First-principles data

hafnium zirconium titanium nitride HfZr2Ti3N6 in Cm / SCAN / average DOS within approximately ±0.4 eV of the Fermi level 0.364 states/eV per atom
InGaSSe, sheet, +0.75% biaxial strain in its plane / DFT-PBE / lowest optical phonon frequency at Γ (imaginary shown as negative) 50.74 cm-1
ordered Ge0.125Si0.875 in Pm / Tersoff (force field) (remark: without LO-TO splitting) / highest Γ-point phonon frequency 530 cm-1
NaV2O5 in Pmmn, started as Pmmn / r2SCAN0 / magnetization M 0.1 μB per atom
ordered Si0.5Ge0.375Sn0.125 in Pm, +0.75% biaxial strain in the (100) plane / PET-MAD-S 1.6 (machine-learned potential) / atomic volume 23 Å³/atom
NbW2MoS5Te3 in Pm, -3% biaxial strain in the (001) plane / r2SCAN+D3(BJ) / longest Nb–neighbour distance in the first coordination sphere 2.398 Å / strain perpendicular to the (001) plane 1.712 %
Hf3Cr2N5 in R-3m / MACE-MPA-0 (machine-learned potential) / atomic volume 10 Å³/atom
scandium hafnium tantalum oxide ScHf2TaO8 in I-4, +1% biaxial strain in the (001) plane / DFT-PBEsol / elastic strain energy 3.077 meV/atom / average in-plane stress (tensile positive) 4.874 GPa
rutile MgF2 in P42/mnm / PBE+D3 / theoretical minimum vertical band gap 6.874 eV [experiment: optical gap 11.8 eV (single crystal)]
vacancy-ordered double perovskite Cs2PtCl6, -0.5% uniaxial strain along [111] / DFT-PBEsol / electron effective mass m* 0.82 m0
Tl3Ga3Se5Te in Cm / PBE+D3(BJ) / average distance from the Tl site to its 4 nearest neighbors 2.765 Å
Ti4VCN4 in Immm, -1.5% biaxial strain in the (001) plane / DFT-r2SCAN / average DOS within approximately ±0.2 eV of the Fermi level 0.430 states/eV per atom / elastic strain energy 8.747 meV/atom / average in-plane stress (tensile positive) -9.999 GPa
beta-Sb2Te3 in C2/m, at 1 GPa / DFT (LDA) / atomic volume 30 Å³/atom [experiment: Sb2Te3 (R-3m) at ambient pressure: volume 31.97 Å³/atom (302 K, diffraction)]
HfSnO4 in Cmmm, -0.5% biaxial strain in the (001) plane / DFT-HSE06 / theoretical minimum vertical band gap 4.135 eV
Mg5Fe2Ge5 in Cmcm / DFT-PBE / largest atomic spin magnetic moment 1.820 Bohr magnetons
PtPd3Ge2Si2 in Pm, at 2 GPa / DFT-PBEsol / average DOS within approximately ±0.2 eV of the Fermi level 0.237 states/eV per atom
Mn-Au-Zn compound Mn2AuZn in P4/mmm / PET-OMat-S (machine-learned potential) (remark: not the ground state) / E_form 0.0 eV atom⁻¹
indium gallium aluminum nitride InGaAlN3 in Cc, -1.2% biaxial strain in the (100) plane / HSE06@PBE / theoretical electronic band gap 3.0 eV
Nb-Ru-Ag compound NbRu2Ag in Fm-3m / DFT-PBEsol / atomic volume 15 Å³/atom
SiGe in P3m1 / Tersoff (force field) / c44 49.74 GPa
ordered WS1.25Se0.75 in Cm, Cm order with 40% unlike pairs / DFT-PBE (remark: doubtful: it includes the strain energy of another functional's geometry) / E_form -0.7 eV atom⁻¹
ScGaB2N4 in P-42m, -0.8% uniaxial strain along [110] / GW (G0W0 from PBE) / theoretical minimum vertical band gap 3.737 eV
Li6CS in P-6m2 / MACE-MPA-0 (machine-learned potential) / bulk modulus K 45 GPa
Pb4C3Ge in P-4m2, at 2 GPa / DFT (LDA) / atomic volume 19 Å³/atom